Q: What does HISS give for CuRu4Ta3 (Pmmm)?
A: The average DOS within approximately ±0.2 eV of the Fermi level is 0.081 states/eV per atom.

Q: What does r2SCAN+D3(BJ)-ATM give for strontium aluminum niobate (Sr2AlNbO6) (Fm-3m)?
A: The calculated energy gap is 3.5 eV.

Q: What does HISS+SOC give for CaBa (P6_3/mmc) (constrained to the BaSr lattice)?
A: The calculated energy gap is 0.0 eV.

Task: estimate the HISS result for Al5Ir (Pmmm) ((010) plane strained biaxially by +1.6%).
Answer: calculated energy gap 0.0 eV

Task: estimate the DFT-PBEsol result for Mg3GeN3 (R-3).
Answer: min. optical phonon freq. at Γ (imag. as negative) 123.4 cm⁻¹, mean clamped-ion dielectric constant 5.394, average κ_L at room temperature 3.941 W m⁻¹ K⁻¹, κ_L (⊥ c, 300 K) 4.170 W m⁻¹ K⁻¹, average lattice thermal conductivity of the isotopically pure crystal at room temperature 3.960 W m⁻¹ K⁻¹ and orientationally averaged refractive index in the long-wavelength limit 2.322

Q: What does DFT-HSE06 give for cristobalite-type PNO (I2_12_12_1) ((010) plane strained biaxially by -3%)?
A: The calculated lowest direct bandgap is 7.178 eV.

Task: estimate the DD-RSH-CAM result for ZrRb2Cl2Br4 (C2/m) ([010] axis strained uniaxially by +2%).
Answer: calculated energy gap 5.8 eV

Task: estimate the DFT-r2SCAN result for TiSc2N (Immm).
Answer: V/N 17 A^3/atom

Q: What does DFT-r2SCAN give for Si3O4 (Pbam)?
A: The V/N is 10 A^3/atom.

Q: What does evGW@r2SCAN give for Sr3AsSb (Pmmn) (constrained to the Sr3AsBi lattice)?
A: The calculated energy gap is 1.4 eV.

Task: estimate the DFT-PBEsol result for white tin (tin) ([100] axis strained uniaxially by -3.6%) (remark: doubtful).
Answer: elastic strain energy -0.876 meV per atom

Task: estimate the DFT-PBEsol result for LiLaSTe (R-3m) ((10-10) plane strained biaxially by -0.75%).
Answer: min. optical phonon freq. at Γ (imag. as negative) 51.19 cm⁻¹

Q: What does r2SCAN+D3(BJ) give for copper(I) tetracyanoborate (CuBC4N4) (P-43m) (biaxially strained by +2.4% in the (111) plane, cell otherwise fixed) (remark: without LO-TO splitting)?
A: The highest Γ-point phonon frequency is 2288 cm⁻¹.

Task: estimate the PET-OMat-S (machine-learned potential) result for VTiHfN3 (P3m1).
Answer: elastic constant C44 169.0 GPa, isotropic Poisson ratio (VRH) 0.259, longitudinal wave speed c_L in a polycrystal 6.938 km/s, S-wave velocity of the polycrystalline material 3.959 km/s and θ_D from elastic constants 605.6 K

Q: What does DFT-r2SCAN give for FeAuF6 (R-3)?
A: The total magnetic moment per atom is 0.4 μB per atom.

Q: What does DFT-PBEsol give for AlB3P2As2 (P3m1)?
A: The bulk elastic modulus is 116 GPa.

Q: What does DFT-r2SCAN give for NaCu2AsTe4 (I-42m)?
A: The formation energy from the elements is -0.2 eV atom⁻¹.

Task: estimate the DFT-HSE06 result for SrLiSb (P-6m2) (on the lattice of SrLiBi).
Answer: min. optical phonon freq. at Γ (imag. as negative) 76.87 cm⁻¹

Task: estimate the DFT-r2SCAN result for InNiRhSc (Imm2).
Answer: V/N 16 A^3/atom

Q: What does DFT-HSE06 give for GaIrS (Pmn2_1) (remark: without LO-TO splitting)?
A: The highest Γ-point phonon frequency is 440 cm⁻¹.

Q: What does DFT-PBEsol give for Na2RbCs3Sb2 (P3m1)?
A: The V/N is 43 A^3/atom.

Q: What does DFT (LDA) give for AuKICl (R3m) (remark: doubtful)?
A: The orientationally averaged effective hole mass (harmonic average) is 1.770 m_e.

Q: What does HSE06+D3(BJ) give for silicon phosphide (SiP) (R-3m) ((0001) plane strained biaxially by +2%)?
A: The calculated lowest direct bandgap is 2.237 eV.
In the lab, unstrained SiP (Cmc21) shows a band gap of 1.71 eV.

Q: What does vdW-DF3-opt1 give for Au4Cs4Se2TeS (Imm2)?
A: The V/N is 35 A^3/atom.